Simulation summary

Formula; Space group; System; experiment; Theory; Remark; Result
Pb3ZrTi2O9; Cmm2; neutral O vacancy (next to 1 Ti), 30-atom cell; -; r2SCANh; -; "calculated width of the largest electronic gap close to E_F 1.640 eV; calculated energy separation between the highest filled and lowest empty states 1.490 eV"
AlLaSrO₄; I4mm; Br dopant on an O site (site 2 of 3), 1 in 20; -; PW91; doubtful; "total magnetization of the cell 0.110 μ_B; max. atomic spin moment m_s 0.012 μ_B"
ZnO; F-43m; -; ZnO (P63mc): volume 11.80 Å³/atom (diffraction); PET-OMAD-S+D3(BJ) (machine-learned potential); -; atomic volume 11.6 Å³/atom
InGaS2; R3m; -; -; rev-vdW-DF2; doubtful: it includes the strain energy of another functional's geometry; E_form -0.66 eV atom⁻¹
alpha-quartz SiO₂; P3₂21; N dopant on an O site, 1 in 18; -; PBE+D3; -; "total magnetization of the cell 1 μ_B; max. atomic spin moment m_s 0.716 μ_B"
NiLiP; -; (100) thin film, about 8 Å thick (on the ordered crystal's own axes), with Cd for the outermost Li; -; DFT (PBEsol); -; vacuum work function 4.63 eV
ordered BiSbS₁.₅Te₁.₅; -; Hf dopant on a Sb site (site 1 of 2) in a sheet, 1 in 4; -; PW91; -; "calculated width of the largest electronic gap close to E_F 0.803 eV; calculated energy separation between the highest filled and lowest empty states 0.000 eV"
Mg₂Ca; -; (10-10) thin film, about 11 Å thick, with Sr for the outermost Ca; -; DFT (PBE); doubtful; density of states N(E) averaged over approximately E_F ± 0.2 eV 0.839 states/eV per atom
Cu₅Ni; C2/m; (100) slab, 18.4 Å film; -; r2SCAN meta-GGA; -; surface energy per unit area 1.63 J/m²
WMo3Te8; P-6m2; -; -; rev-vdW-DF2; -; "cell length a 3.534 angstrom; c lattice constant 28.16 angstrom"
V₂Nb₄C₃; C2/m; (110) slab, 9.0 Å film; -; r2SCAN meta-GGA; doubtful: it includes the strain energy of another functional's geometry; surface energy per unit area 3.19 J/m²
wurtzite CdS; P6₃mc; (11-20) slab, 8.2 Å film; CdS (P63mc): ionisation energy 7.26 eV (photoemission); DFT (PBEsol); -; valence band maximum below the vacuum level 6.13 eV
W2Mo2Ge3Si5; Amm2; -; -; TPSS; -; density of states N(E) averaged over approximately E_F ± 0.4 eV 0.158 states/eV per atom
NbNaS₂; P6₃/mmc; Li dopant on a Na site, 1 in 8; -; revPBE; -; "calculated width of the largest electronic gap close to E_F 0.704 eV; calculated energy separation between the highest filled and lowest empty states 0.704 eV"
antifluorite Na₂Te; -; (111) slab, 4.1 Å film; -; r2SCAN meta-GGA; -; valence band maximum below the vacuum level 4.30 eV
SnCd₃Te₄; P4/mmm; Bi dopant on a Sn site, 1 in 4; -; r2SCAN meta-GGA; doubtful; density of states N(E) averaged over approximately E_F ± 0.4 eV 0.142 states/eV per atom
ordered Si₀.₇₅Ge₀.₂₅; Imm2; (010) slab, 6.4 Å film, hydrogen-capped; -; DFT-LDA; -; E_vac − E_CBM 3.93 eV
polar orthorhombic HfO₂; Pca2₁; Nb dopant on a Hf site, 1 in 8; -; DFT (PBEsol); -; "total magnetization of the cell 1 μ_B; max. atomic spin moment m_s 0.423 μ_B"
ordered SnSi₁.₅Ge₀.₅C₂; P3m1; (11-20) slab, 5.2 Å film; -; r2SCAN meta-GGA; -; vacuum work function 4.81 eV
rock-salt AgCl; -; (001) slab, 5.6 Å film; AgCl (Fm-3m): electron affinity 3 eV; DFT (PBEsol); -; E_vac − E_CBM 4.57 eV
GaSc₂La₃Te₉; P31m; -; -; PBE+D3(BJ); -; atomic volume 36.9 Å³/atom
HfZr7N8; C2/m; C substituting for N (site 3 of 3), 6.25% C; -; DFT (PBEsol); -; density of states N(E) averaged over approximately E_F ± 0.4 eV 0.311 states/eV per atom
AlIn₂P₂As; Imm2; (100) slab, 8.3 Å film; -; DFT (PBE); -; calculated smallest direct gap 1.454 eV
Al₅CuNi₄; P4/m; neutral Al-on-Ni antisite, 30-atom cell; -; r2SCAN meta-GGA; -; density of states N(E) averaged over approximately E_F ± 0.4 eV 0.269 states/eV per atom
Ta2AsP; Imm2; (010) surface, 10.2 Å film; -; MACE-MPA-0 (machine-learned potential); -; surface energy per unit area 2.19 J/m²
Al2SbP; R3m; (11-20) surface, 6.2 Å film; -; DFT (PBEsol); -; surface energy per unit area 0.72 J/m²
AgLi₃; Pm-3m; -; -; DFT (PBEsol); -; "direction-averaged ω_p 6.175 eV; direction-averaged ρλ 11.04 10⁻¹⁶ Ω m²; mixing enthalpy (reference states: Li and Ag, both in space group Fm-3m) -104.6 meV atom⁻¹"
ordered GaAl₀.₅In₀.₅O₃; R3; -; -; AM05; -; electron band mass 0.25 m0
ScRuP; P-62m; Hf substituting for Sc, 16.7% Hf; -; DFT (PBE); -; "cell length a 6.538 angstrom; c lattice constant 3.657 angstrom; average bond length at the dopant site (11 nearest neighbors) 2.822 angstrom; relative variation of the volume per atom 0.082 %"
Ni3Cd2Sn2; C2/m; (110) surface, 11.6 Å film; -; PET-OMat-S (machine-learned potential); -; surface energy per unit area 1.00 J/m²
V₂B₃; Cmcm; -; a = 3.06, b = 18.429, c = 2.984 Å (diffraction, on the paper's own axes); DFT (PBE); -; "cell length a 3.036 angstrom; b-axis lattice constant 18.40 angstrom; c lattice constant 2.978 angstrom; volumetric mass density 5.363 g/cm3; nearest-neighbor distance averaged over all atoms 1.944 angstrom; smallest interatomic separation 1.724 angstrom"
orthorhombic RuB₂; -; (100) slab, 5.7 Å film; -; r2SCAN+rVV10; -; density of states N(E) averaged over approximately E_F ± 0.2 eV 0.335 states/eV per atom